Computed values

1. Cs2MgH4 (space group I4/mmm), +0.8% uniaxial strain along [100]: DFT-PBEsol min. optical phonon freq. at Γ (imag. as negative) 62.28 cm^-1
2. MoSi2-type Ti2Pd (space group I4/mmm): GAM mean atomic volume 16 Å3/atom [experiment: volume 16.00 Å³/atom (diffraction)]